Compound & Symmetry & Case & Method & Remark & Result & experiment \\
\hline
rhombohedral Ba2BiTaO6 & - & Ni(Ta), 1 in 4 & AK13 & - & calculated largest gap near EF 1.418 eV; calculated energy of the lowest unoccupied state relative to the highest occupied state 0.000 eV & Ba2BiTaO6 (R-3): band gap 3.2 eV (film, 40 nm, optical absorption) \\
In3Al5P8 & R3m & neutral P vacancy (site 3 of 8), 48-atom cell & GGA-PBEsol & doubtful: the moment doesn't fit the electron count, so bands are partly filled on this k-mesh & calculated largest gap near EF 0.358 eV; calculated energy of the lowest unoccupied state relative to the highest occupied state 0.000 eV & - \\
Na2PtSe2 & Cmc21 & - & DFT-LDA & - & calculated largest gap near EF 0.737 eV; calculated energy of the lowest unoccupied state relative to the highest occupied state 0.737 eV & - \\
gallium aluminum nitride (Ga2AlN3) & No. 156 & C(N) (site 2 of 6), 16.7% C & HSE & doubtful & calculated largest gap near EF 1.338 eV; M_tot per cell 0.000 μ_B; maximum atom-resolved spin moment 0.000 μ_B & Ga2AlN3 (alloy, P63mc): band gap 4.09 eV (film, photoluminescence peak) \\
ordered Hf0.6Zr0.4S1.2Se0.8 & No. 156 & - & HSE06+D3(BJ) & - & calculated largest gap near EF 0.852 eV; calculated energy of the lowest unoccupied state relative to the highest occupied state 0.852 eV & - \\
ordered TiPtGe0.6Si0.4 & No. 160 & Au(Pt) (site 2 of 5), 6.67% Au & HSE & doubtful: the moment doesn't fit the electron count, so bands are partly filled on this k-mesh & calculated largest gap near EF 1.342 eV; calculated energy of the lowest unoccupied state relative to the highest occupied state 0.000 eV; M_tot per cell 0.500 μ_B; maximum atom-resolved spin moment 0.206 μ_B & - \\
ordered AlAs0.75Sb0.25 & No. 38 & - & DD-r²SCANH & - & calculated largest gap near EF 1.792 eV; calculated energy of the lowest unoccupied state relative to the highest occupied state 1.792 eV & - \\
NiO (nickelous oxide) & No. 225 & - & r²SCANh & not the ground state & calculated largest gap near EF 2.460 eV; calculated energy of the lowest unoccupied state relative to the highest occupied state 2.460 eV; maximum atom-resolved spin moment 1.742 μ_B & band gap 4.3 eV (rocksalt (cubic)), ordered moment 2 μB (rock salt, for Ni) \\
lanthanum copper sulfide (LaCuS2) & No. 14 & Cd(Cu), 12.5% Cd & r²SCAN+D3(BJ)-ATM & - & calculated largest gap near EF 0.872 eV; calculated energy of the lowest unoccupied state relative to the highest occupied state 0.000 eV & - \\
sodium yttrium silver iodide (Na2YAgI6) & No. 146 & neutral V(I) (3-fold site), 30-atom cell & HSE & - & calculated largest gap near EF 3.562 eV; calculated energy of the lowest unoccupied state relative to the highest occupied state 0.212 eV; M_tot per cell 1 μ_B; maximum atom-resolved spin moment 0.175 μ_B & - \\
Sn3PtS5Se3 & Pm & - & rVV10 & - & calculated largest gap near EF 0.386 eV; calculated energy of the lowest unoccupied state relative to the highest occupied state 0.386 eV & - \\
magnesium zirconium tantalum oxide (MgZrTa2O8) & No. 3 & P(O) (site 2 of 4), 1 in 16 & DD-PBE0 & - & calculated largest gap near EF 2.029 eV; calculated energy of the lowest unoccupied state relative to the highest occupied state 2.029 eV; M_tot per cell 1 μ_B; maximum atom-resolved spin moment 0.307 μ_B & - \\